Calculated properties

Task: estimate the PBEsol result for trigonal RhCu2 intermetallic (space group P-3m1) (remark: without LO-TO splitting).
Answer: maximum zone-center phonon frequency (no LO-TO splitting) 252 1/cm

Q: What does r²SCAN give for orthorhombic PtRh2Al4 intermetallic (space group Cmmm)?
A: The room-temperature resistivity is 11.6 μΩ cm.

Q: What does PBEsol give for zinc gallate spinel (uniaxial strain ∥ [111]: -0.5%)?
A: The low-frequency dielectric constant is 11.2.
When unstrained ZnGa2O4 (Fd-3m) is measured, the static permittivity is 11.3 (single crystal, capacitance).

Task: estimate the HSE06 result for triclinic KYIn2I3Cl3 (space group P1) (remark: doubtful: the cell and its end members may not have kept one structure).
Answer: mixing enthalpy with respect to R3 KYIn2Cl6 and R3 KYIn2I6 0.148 meV/atom

Q: What does r²SCAN give for monoclinic MgAgSe2O6 (space group C2/m) (uniaxial strain ∥ [100]: -1.2%) (remark: without LO-TO splitting)?
A: The maximum zone-center phonon frequency (no LO-TO splitting) is 918 1/cm.

Q: What does r²SCAN give for ferroelectric LiNbO3 (space group R3c) (-1% biaxial strain in the (0001) plane)?
A: The E_strained − E_unstrained is 1.551 meV/atom and the mean biaxial stress (tension positive) is -2.392 GPa.

Task: estimate the DSH result for orthorhombic rubidium barium tantalum oxide RbBa2TaO5 (space group Immm) (keeping the RbSr2TaO5 lattice).
Answer: calculated band gap E_g 6.34 eV

Task: estimate the r²SCAN result for rhombohedral Ga5N2Sb3 (space group R3m).
Answer: D(E) averaged from about 0.2 eV below to about 0.2 eV above E_F 0.162 states/eV per atom

Q: What does rVV10 give for trigonal SnPt2S4Se2 (space group P3m1)?
A: The bulk modulus B_0 is 47 GPa.

Task: estimate the PET-OMat-S (machine-learned potential) result for Rh2CuAl9 (space group P-3m1).
Answer: frequency of the lowest Γ-point optical mode (negative values denote imaginary frequencies) 93.85 1/cm

Q: What does LDA give for trigonal titanium tantalum nitride Ti5TaN6 (space group P-3m1) (remark: doubtful: it includes the strain energy of another functional's geometry)?
A: The formation energy per atom is -2.04 eV per atom.

Q: What does PBEsol give for orthorhombic Na3VS2Se2 (space group Cmm2) (remark: doubtful)?
A: The m_h* (harmonic average over directions) is 4.147 m0.